Calculated properties

| Crystal | System | Method | Atomic volume [Å3/atom] | lab value |
|---|---|---|---|---|
| VO2(R) | [110] axis strained uniaxially by +2% | PET-OMat-S (machine-learned potential) | 10.4 | unstrained VO2 (P42/mnm): volume 9.77 Å³/atom (diffraction) |